First-principles data

r²SCAN predicts that monoclinic bismuth oxide (biaxially strained by -1.5% in the (010) plane) has an atomic volume of 16.4 Å^3/atom. Measurements on unstrained Bi2O3 (P21/c) find a volume of 16.47 Å³/atom (diffraction).
PBE0@PBE predicts that HfGe2Si3N8 in C2, #5 has a theoretical band gap of 4.15 eV.
PET-MAD-S 1.6 (machine-learned potential) predicts that divanadium hydride in C222, #21 (biaxially strained by -0.8% in the (100) plane) has an energy difference ΔE with respect to the unstrained lattice of 0.980 meV per atom and an average in-plane stress (σxx + σyy)/2 (tensile > 0) of -1.952 GPa.
PBE+U gives FeCuLi2O3 in P4_2/mnm, #136 an atomic volume of 10.7 Å^3/atom.
GGA-PBE gives CoNiAl in I4mm a ΔEf of -0.30 eV atom⁻¹.
GGA-PBE gives Ti2PbBaO6 in I4mm, #107 (biaxially strained by -1% in the (110) plane) a lowest optical-branch frequency at the BZ center (negative for an imaginary mode) of 83.54 cm^-1, a mean high-frequency relative permittivity of 5.798 and a long-wavelength refractive index n∞ averaged over polarisation directions of 2.408.
HSE06@PBE predicts that Al5BN6 in R3, #146 (uniaxial [0001] strain of +1.2%) has a theoretical band gap of 5.76 eV.
GGA-PBE gives Bi3Ga2In in I-4m2, #119 (biaxially strained by +3% in the (001) plane) a DOS near EF (about ±0.2 eV) of 0.154 states/eV per atom, an energy difference ΔE with respect to the unstrained lattice of 8.455 meV per atom and an average in-plane stress (σxx + σyy)/2 (tensile > 0) of 1.211 GPa.
GGA-PBE predicts that Sn3SiO8 in R-3 (+1% uniaxial strain along [11-20]) has an average electron effective mass of 0.15 m_e.
GGA-PBE gives PtIrSi2 in P2_1/m, #11 a smallest first-neighbour distance of silicon of 2.409 Å and a d_max from Si to its first coordination shell of 2.734 Å.
rVV10 gives NbTaS4 in P-6m2, #187 (biaxially strained by +2.4% in the (0001) plane) a theoretical band gap of 0.00 eV.
CHGNet 0.3.0+D3(BJ) (machine-learned potential) predicts that indium oxide in Pbcn, #60 has an atomic volume of 12.6 Å^3/atom. In the lab, In2O3 (R-3c) shows a volume of 12.61 Å³/atom (diffraction).
GLLB-SC predicts that Mo4S4SeTe3 in Cm, #8 (biaxially strained by -1.6% in the (100) plane) (remark: doubtful) has a hole eff. mass (directional harmonic avg.) of 1.083 m_e.
PBE+D2 predicts that AlN in Fm-3m (+1.6% biaxial strain in the (111) plane, other dimensions held) (remark: without LO-TO splitting) has a highest phonon wavenumber at q = 0 (without LO–TO splitting) of 423 cm^-1. When AlN (F-43m) is measured, the highest zone-centre phonon is 646 cm⁻¹ (film, infrared spectroscopic ellipsometry).
GGA-PBEsol gives silver antimony sulfide in R3m, #160 a mass density of 5.343 g/cm3, an average nearest-neighbor distance of 2.529 Å, a cell parameter a of 3.871 Å, a c lattice constant of 21.10 Å and a mean bond length between the Sb site and its 6 nearest neighbours of 2.767 Å. When AgSbS2 (miargyrite, C2/c) is measured, the density is 5.25 g/cm³.
MACE-MPA-0 (machine-learned potential) predicts that CoCdO2 in P-4m2, #115 (ε = +1% along [110], all other strain components zero) has an energy difference ΔE with respect to the unstrained lattice of 0.583 meV per atom and a stress along the uniaxial loading direction (positive for tension) of 1.286 GPa.
GFN1-xTB (tight binding) predicts that rock-salt indium nitride in Fm-3m, #225 (biaxially strained by -0.75% in the (001) plane) has a lowest optical-branch frequency at the BZ center (negative for an imaginary mode) of 245.7 cm^-1.
GFN1-xTB (tight binding) predicts that NiCo3Si8 in R-3m, #166 (biaxially strained by +1% in the (0001) plane) has an atomic volume of 14.1 Å^3/atom.
SCAN predicts that Pb4Nb2O9 in P-3m1 (remark: doubtful: it includes the strain energy of another functional's geometry) has a ΔEf of -1.94 eV atom⁻¹.
GGA-PBEsol gives Li4CaN2 in I41/amd (-2.4% biaxial strain in the (001) plane) a cell parameter a of 3.649 Å, a c lattice constant of 25.61 Å, a mass density of 1.867 g/cm3, an average nearest-neighbor distance of 1.986 Å, a smallest first-neighbour distance of lithium of 1.826 Å and a d_max from Li to its first coordination shell of 2.153 Å.
GGA-PBEsol predicts that PdLi2O2 in Immm, #71 (using the Li2CuO2 cell parameters) has a theoretical smallest direct gap of 1.810 eV.
GGA-PBEsol predicts that V3B4 in Immm, #71 (biaxially strained by -1.6% in the (001) plane) has an atomic volume of 8.2 Å^3/atom. As measured, unstrained V3B4 (Immm) has a volume of 8.52 Å³/atom (diffraction).
GGA-PBEsol gives Ga2InSb3 in I-4m2, #119 (biaxially strained by +1.2% in the (100) plane) a lowest optical-branch frequency at the BZ center (negative for an imaginary mode) of 40.07 cm^-1.
PET-OMat-S (machine-learned potential) predicts that WNbTa2O8 in C2/m, #12 (under biaxial strain of +2.4% in the (001) plane, other dimensions fixed) has an energy difference ΔE with respect to the unstrained lattice of 17.13 meV per atom and an average in-plane stress (σxx + σyy)/2 (tensile > 0) of 8.783 GPa.
GGA-PBEsol gives InPd in P3m1, #156 (remark: doubtful) a DOS near EF (about ±0.2 eV) of 0.463 states/eV per atom and an average electron speed at the Fermi level of 5.740 10⁵ m/s.
HSE06+SOC gives cadmium oxide in P4/nmm, #129 (using the SnO cell parameters) a theoretical band gap of 0.00 eV. Experimentally, unstrained CdO (Fm-3m) has an optical gap of 2.5 eV (direct).
r2SCAN+D3(BJ) gives MoWSe2Te2 in P3m1, #156 a mass density of 8.378 g/cm3, an average nearest-neighbor distance of 2.599 Å, a cell parameter a of 3.416 Å, a c lattice constant of 13.59 Å and a mean bond length between the Mo site and its 6 nearest neighbours of 2.624 Å.
DFT-LDA gives Al2ZnS2Se2 in Cmm2, #35 a ΔEf of -0.95 eV atom⁻¹.
LAK predicts that ZrHfPb3O7 in I4mm, #107 (remark: doubtful: it includes the strain energy of another functional's geometry) has a ΔEf of -2.58 eV atom⁻¹.
MACE-MPA-0 (machine-learned potential) predicts that TiNbHf2O8 in P-42m, #111 (uniaxial [001] strain of -0.8%) has an energy difference ΔE with respect to the unstrained lattice of 0.801 meV per atom and a stress along the uniaxial loading direction (positive for tension) of -2.964 GPa.
GGA-PBEsol gives AlGaNAs in Pmm2, #25 (remark: doubtful) a DOS near EF (about ±0.2 eV) of 0.161 states/eV per atom.
GGA-PBEsol gives TaTiSr2O6 in P4/mmm, #123 (under +3% shear between [110] and [001]) a DOS near EF (about ±0.2 eV) of 0.200 states/eV per atom, an energy difference ΔE with respect to the unstrained lattice of 2.927 meV per atom and a τ of 2.523 GPa.